Computed values

Crystal, Symmetry, Functional, Volume [Å³ per atom], experimental value
ordered BaAu2Sn0.5Ge1.5, P-4m2, r²SCAN, 24, -
intermetallic Mo2CoRh5, Amm2, r²SCAN, 14, -
intermetallic BaMgHgBi2, P3m1, r²SCAN+rVV10, 34, -
plutonium iodide Pu2I5, C2/c, r²SCAN+U, 39, -
SrNi2PH, Cmcm, r²SCAN, 13, -
thallium manganese titanium sulfide Tl2MnTi2S6, C2/m, r²SCAN, 23, -
strontium chromium copper arsenide SrCrCuAs2, I-4m2, r²SCAN, 21, -
intermetallic Ti3In2Al, P4/mmm, r²SCAN, 18, -
intermetallic BaMg4Ga4, P4_2/nmc, r²SCAN, 23, -
Tl4ZnBr6, P4/mnc, r²SCAN+rVV10, 30, -
HfWZn4, F-43m, r²SCAN, 15, -
Mn2RuGe, F-43m, r²SCAN, 14, -
calcium vanadium oxide CaV2O4, R3m, r²SCAN+U, 12, CaV2O4 (Pnma): volume = 10.54 Å³/atom (diffraction)
C9H10BF4NO2, P-1, r²SCAN+rVV10, 9, -
AuSn2Sb, R3m, r²SCAN+rVV10, 32, -
intermetallic Ta14NbRh, Cmmm, r²SCAN, 18, -
Nb3P6TeO24, R3, r²SCAN, 15, -
calcium rhodium silicide CaRhSi2, Cmcm, r²SCAN, 18, -
thallium silver copper fluoride Tl2AgCuF8, P-1, r²SCAN, 14, -
intermetallic ScZrCu4Al2, P4/mmm, r²SCAN, 15, -
indium niobium fluoride In2Nb3F9, C2/m, r²SCAN, 18, -
PdGa2I6Br2, C2/m, r²SCAN+rVV10, 37, -
intermetallic NiPd12Au6, R-3, r²SCAN, 16, -
thallium manganese niobium telluride TlMnNbTe3, P2_1/m, r²SCAN+rVV10, 28, -
CuAs2O6, C2/c, r²SCAN+U, 13, -
intermetallic Mg8AgSn2, C2/m, r²SCAN, 22, -
BaPtIn4, Pmma, r²SCAN, 26, -
protactinium vanadium oxide Pa2VO6, Pnnm, r²SCAN, 15, -
Pd8P2Te, C2/m, r²SCAN, 16, -
intermetallic CaIrGaSn, Cmc2_1, r²SCAN, 21, -
intermetallic Pt2Au3, R-3m, r²SCAN, 17, -
C14H14N6O, Cc, r²SCAN+rVV10, 9, -